First-principles data

At the DFT (PBEsol) level, delta′-NbN (space group No. 194) (uniaxial strain ε = +3% along [0001]) shows an average transverse strain of -0.599 %.

In the lab, AgLi (Pm-3m) shows a density of 5.99 g/cm³ (CsCl type). According to DFT (PBEsol), CsCl-type AgLi (remark: doubtful) has a mass density of 6.342 g/cm3.

In experiments on SnO2 (P42/mnm), the band gap is 3.6 eV (tetragonal). At the GW (G₀W₀@PBE) level, rutile SnO₂ (space group No. 136) shows a calculated Eg (direct) of 2.731 eV.

At the DFT-LDA level, trigonal SnVS₂Se₂ (space group No. 156) (-0.8% (0001) biaxial strain) shows a magnetic moment per atom of 0.17 Bohr magnetons per atom.

According to r2SCAN meta-GGA, SrAlGeH (space group P3m1) has an incompressibility of 54 GPa.

Measurements on unstrained MnS (Fm-3m) find a density of 4.02 g/cm³. At the DFT (PBEsol) level, rhombohedral MnS (space group No. 166) (-3.6% (0001) biaxial strain) shows an a of 3.450 Å, a lattice parameter c of 8.948 Å, a mass density of 4.698 g/cm3, an average nearest-neighbor distance of 2.488 Å, a shortest bond length from Mn to its first coordination sphere of 2.488 Å and a distance from manganese to the furthest atom in its first coordination sphere of 2.489 Å.

In experiments on InNi2 (P63/mmc), the volume is 12.97 Å³/atom (diffraction). At the DFT-LDA level, B82 InNi₂ shows a cell volume per atom of 12.9 Å3/atom.

At the DFT (PBEsol) level, monoclinic Sn₂NiCu₅ (space group No. 6) (+1.6% axial strain along [001] at fixed cross-section) shows an average nearest-neighbor distance of 2.587 Å, a shortest bond length from Cu to its first coordination sphere of 2.555 Å and a distance from copper to the furthest atom in its first coordination sphere of 2.899 Å.

In experiments on NaSbTe2 (alloy, Fm-3m), the band gap is 0.47 eV. According to HSE06@PBE, rhombohedral NaSbTe₂ (space group No. 166) has a calculated Eg (direct) of 1.493 eV.

According to MS2, hexagonal MoNbS₂Se₂ (space group No. 187) ((0001)-plane biaxial strain: +3%, cell clamped out of plane) has a DOS within ~0.2 eV of EF of 0.531 states/eV per atom.

According to vdW-DF-C09, tetragonal Ba₂SO (space group No. 123) has a cell volume per atom of 27.2 Å3/atom.

At the HSEsol level, Ti2N2O (space group Cmc21) shows a calculated Eg (direct) of 3.196 eV.

At the rVV10 level, trigonal Ge₂InSbTe₅ (space group No. 156) (uniaxial strain ε = +1.5% along [11̄00]) (remark: doubtful) shows a DOS within ~0.2 eV of EF of 0.326 states/eV per atom.

At the DFT (PBEsol) level, V6As5P (space group P-62m) (at 6 GPa) shows an a of 5.436 Å, a lattice parameter c of 6.486 Å, a mass density of 7.114 g/cm3, an average nearest-neighbor distance of 2.398 Å, a shortest bond length from V to its first coordination sphere of 2.368 Å and a distance from vanadium to the furthest atom in its first coordination sphere of 2.471 Å.

According to DFT (PBEsol), hexagonal SnC (space group No. 186) has a cell volume per atom of 15.9 Å3/atom.

At the PET-OMAD-S (machine-learned potential) level, Zr2NbVSi4 (space group Pmmm) shows a cell volume per atom of 15.8 Å3/atom.

According to DFT (PBEsol), monoclinic Sn₂GeN₄ (space group No. 11) has a speed of sound (shear waves, polycrystal) of 2.677 km/s and a Debye temperature from elastic constants of 362.7 K.

At the DFT (PBE) level, monoclinic PtNiPd₂Ge₄ (space group No. 6) (remark: doubtful: it includes the strain energy of another functional's geometry) shows a formation energy per atom of -0.40 eV/atom.

According to DFT (PBE), rhombohedral ordered SnS₁.₇₅Se₀.₂₅ (space group No. 160) has a lowest optical-branch frequency at the BZ center (negative for an imaginary mode) of 57.45 1/cm.

According to SevenNet-l3i5+D3(BJ) (machine-learned potential), tetragonal ordered Cd₀.₅Hg₀.₅Se (space group No. 115) (+0.5% (001) biaxial strain) (remark: without LO-TO splitting) has a highest optical phonon frequency at Γ of 182 1/cm.

According to DFT (PBEsol), orthorhombic Pb₂SbVO₆ (space group No. 38) has a DOS within ~0.2 eV of EF of 0.300 states/eV per atom, a degree of spin polarisation around EF of 83.86 % and a max. atomic spin moment ms of 1.371 μ_B.

According to DFT (PBE), rhombohedral CdAlInO₄ (space group No. 160) (lattice fixed to that of InAlZnO₄) (remark: without LO-TO splitting) has a highest optical phonon frequency at Γ of 775 1/cm.

At the DFT-LDA level, TaRe (space group Cmmm) (+1% uniaxial strain along [010]) shows a cell volume per atom of 15.7 Å3/atom.

At the DFT (PBE) level, hexagonal AlCr₂Ti₂N₃ (space group No. 186) (-1.5% (0001) biaxial strain) (remark: doubtful: a reported test of magnetic order or of stability may not show what is said of it) shows a magnetic moment per atom of 0.47 Bohr magnetons per atom.

At the PBE+D3(BJ) level, monoclinic Pt₃ZrSe₈ (space group No. 12) (uniaxial strain ε = +3% along [001]) shows an a of 22.04 Å, a b-axis length of 3.731 Å, a lattice parameter c of 6.559 Å, a mass density of 8.449 g/cm3, an average nearest-neighbor distance of 2.555 Å and a shortest bond length from Pt to its first coordination sphere of 2.512 Å.

At the r2SCAN+rVV10 level, tetragonal Ni₃Co₃FePt (space group No. 99) shows a calculated band gap of 0.00 eV.

At the MACE-MPA-0 (machine-learned potential) level, TiSiC2 (space group P3m1) (remark: without LO-TO splitting) shows a highest optical phonon frequency at Γ of 759 1/cm.

As measured, AgGaS2 (I-42d) has a band gap of 2.7 eV. According to PBE+D3(BJ), AgGaS2 (space group P3m1) has a calculated band gap of 0.00 eV.

At the PBE+D3(BJ) level, monoclinic ordered Al₂Se₁.₅Te₁.₅ (space group No. 10) (-1.5% (001) biaxial strain) shows an a of 6.511 Å, a b-axis length of 3.764 Å, a lattice parameter c of 9.747 Å, a mass density of 5.153 g/cm3, an average nearest-neighbor distance of 2.573 Å and a shortest bond length from Te to its first coordination sphere of 2.638 Å.

At the PBE+D3(BJ) level, trigonal ordered Mo₀.₅W₀.₅S₁.₅Se₀.₅ (space group No. 156) shows a cell volume per atom of 17.9 Å3/atom.

According to WC, ferroelectric orthorhombic HfO₂ has a reciprocal of the direction-averaged inverse hole effective mass of 1.820 m_e.

At the PET-OMAD-S (machine-learned potential) level, monoclinic GeSi₂N₄ (space group No. 9) (-1% (010) biaxial strain) shows an E_strained − E_unstrained of 3.222 meV per atom and a half-trace of the in-plane stress tensor (compression negative) of -5.054 GPa.